Calculated properties

| Formula | Symmetry | System | Theory | Remark | Result | lab value |
|---|---|---|---|---|---|---|
| ottemannite (Sn2S3) | - | +1% [010] uniaxial strain | GGA-PBEsol | without LO-TO splitting | top zone-centre optical mode 309 cm⁻¹ | - |
| tetragonal VAgZnO4 | I-4 | - | GGA-PBEsol | without LO-TO splitting | top zone-centre optical mode 830 cm⁻¹ | - |
| tetragonal In3NaP2Se2 | P-4m2 | - | OFR2 | - | hole eff. mass (directional harmonic avg.) 0.367 m0 | - |
| cubic BAs | F-43m | -3% uniaxial strain along [001] | GFN1-xTB (tight binding) | without LO-TO splitting | top zone-centre optical mode 716 cm⁻¹ | unstrained BAs (zinc blende, F-43m): highest zone-centre phonon = 697.7 cm⁻¹ (single crystal, Raman spectroscopy) |